Simulation summary

With HSE06, we obtain for Cs2Li2ThO4 in C2/m (remark: without LO-TO splitting) a highest zone-center phonon of 567 cm-1. Calculations on Ba$_{2}$Sr$_{3}$Pd in Immm ((001) biaxial strain, ε = -2.4%) with HSE06 (remark: without LO-TO splitting) yield a highest zone-center phonon of 144 cm-1. With HSE06, we obtain for SnHgS2 in P3m1 (remark: doubtful: it relaxed to a cell whose proportions differ from the given one's by over 8%; without LO-TO splitting) a highest zone-center phonon of 359 cm-1. Calculations on Cs3Ag2Cl in P4/mmm with HSE06 (remark: without LO-TO splitting) yield a highest zone-center phonon of 99 cm-1. With PBEsol+D3(BJ), we obtain for antifluorite dilithium oxide (+4.5% axial strain in the [001] direction) (remark: without LO-TO splitting) a highest zone-center phonon of 576 cm-1. When unstrained Li2O (antifluorite, Fm-3m) is measured, the highest zone-centre phonon is 520 cm⁻¹ (powder, Raman spectroscopy). Calculations on AgCuAl2O4 in P-6m2 with GGA-PBEsol (remark: without LO-TO splitting) yield a highest zone-center phonon of 809 cm-1. With GGA-PBEsol, we obtain for Rb$_{2}$AgZrOF$_{5}$ in I4mm (remark: without LO-TO splitting) a highest zone-center phonon of 798 cm-1. Calculations on Pb2SnS2Te in P-3m1 (at 4 GPa) with GGA-PBEsol (remark: without LO-TO splitting) yield a highest zone-center phonon of 233 cm-1. With rVV10, we obtain for VZrPtS$_{6}$ in P3m1 (lattice parameters set to HfZrPtS$_{6}$ values) (remark: without LO-TO splitting) a highest zone-center phonon of 329 cm-1. Calculations on K2AuBr2Cl2 in Cmmm (-0.5% biaxial strain in the (001) plane) with PET-OMAD-S (machine-learned potential) (remark: without LO-TO splitting) yield a highest zone-center phonon of 276 cm-1. Calculations on ZrFeRhGa in F-43m (at 12 GPa) with PET-OMAD-S (machine-learned potential) (remark: without LO-TO splitting) yield a highest zone-center phonon of 249 cm-1. With GFN1-xTB (tight binding), we obtain for Al$_{6}$P$_{5}$As in P$\bar{4}$m2 (remark: without LO-TO splitting) a highest zone-center phonon of 426 cm-1. With SevenNet-0 (machine-learned potential), we obtain for PtPdAgSb in F$\bar{4}$3m (remark: without LO-TO splitting) a highest zone-center phonon of 118 cm-1. Calculations on SrLaAg$_{2}$Pb$_{2}$ in P$\bar{3}$m1 with r²SCAN (remark: without LO-TO splitting) yield a highest zone-center phonon of 134 cm-1. Calculations on hexagonal Mn3Ge in P63/mmc (+2.4% biaxial strain in the (11-20) plane) with r²SCAN (remark: without LO-TO splitting) yield a highest zone-center phonon of 263 cm-1. With r²SCAN, we obtain for LaHfNbO$_{6}$ in P$\bar{3}$1c ((0001) biaxial strain, ε = +1%) (remark: without LO-TO splitting) a highest zone-center phonon of 712 cm-1. Calculations on KAg2VO4 in I-42m (at 2.5 GPa) with GGA-PBEsol (remark: without LO-TO splitting) yield a highest zone-center phonon of 767 cm-1. With r²SCAN, we obtain for SrCu$_{2}$O$_{2}$ in I4$_{1}$/amd ((001) biaxial strain, ε = +1.5%) (remark: without LO-TO splitting) a highest zone-center phonon of 612 cm-1. Calculations on Bi$_{2}$Se$_{2}$IBr in Pm (ε = +2.4% along [001], all other strain components zero) with r2SCAN+D3(BJ) (remark: without LO-TO splitting) yield a highest zone-center phonon of 177 cm-1. Calculations on SeOF$_{2}$ (seleninyl difluoride) in P1 (at p = 2 GPa) with rVV10 (remark: without LO-TO splitting) yield a highest zone-center phonon of 922 cm-1. Calculations on B$_{2}$S$_{3}$ (boron trisulfide) in Cmc2$_{1}$ with GGA-PBEsol (remark: without LO-TO splitting) yield a highest zone-center phonon of 717 cm-1. With GGA-PBEsol, we obtain for BN in F-43m (+4.5% shear strain between [110] and [001]) (remark: without LO-TO splitting) a highest zone-center phonon of 1107 cm-1. In experiments on unstrained BN (zinc blende (cubic), F-43m), the highest zone-centre phonon is 1056 cm⁻¹ (Raman scattering). With PET-OMAD-S (machine-learned potential), we obtain for Zn$_{2}$SnSiAs$_{4}$ in I$\bar{4}$2m ((001) biaxial strain, ε = +0.8%) (remark: without LO-TO splitting) a highest zone-center phonon of 391 cm-1. With r²SCAN, we obtain for Pb4GeS3Se2 in I4mm (remark: without LO-TO splitting) a highest zone-center phonon of 270 cm-1. With PET-OMat-S (machine-learned potential), we obtain for Al5P2AsSb2 in R3m (-2% biaxial strain in the (0001) plane) (remark: without LO-TO splitting) a highest zone-center phonon of 430 cm-1. Calculations on Ag2HgSnS3Se in Cm (+2% uniaxial strain along [010], other dimensions held) with r²SCAN (remark: without LO-TO splitting) yield a highest zone-center phonon of 321 cm-1. With HSE06, we obtain for CsPbCO$_{3}$F in P$\bar{6}$m2 ((0001) biaxial strain, ε = +1.5%) (remark: without LO-TO splitting) a highest zone-center phonon of 1458 cm-1. In experiments on unstrained CsPbCO3F (P-6m2), the highest zone-centre phonon is 1407 cm⁻¹ (vibrational spectroscopy). With GGA-PBEsol, we obtain for CsCaInBr$_{2}$Cl$_{4}$ in C2 (remark: without LO-TO splitting) a highest zone-center phonon of 255 cm-1. With GGA-PBEsol, we obtain for W$_{2}$RuN in P$\bar{6}$m2 (remark: without LO-TO splitting) a highest zone-center phonon of 524 cm-1. Calculations on MgCdSe$_{2}$ in I$\bar{4}$2d with r²SCAN (remark: without LO-TO splitting) yield a highest zone-center phonon of 292 cm-1. With GGA-PBEsol, we obtain for TiPtPd in P4/nmm (remark: without LO-TO splitting) a highest zone-center phonon of 249 cm-1. With HSE06, we obtain for Sc$_{3}$RuAg$_{2}$ in P4/mmm (+1% axial strain in the [001] direction) (remark: without LO-TO splitting) a highest zone-center phonon of 302 cm-1.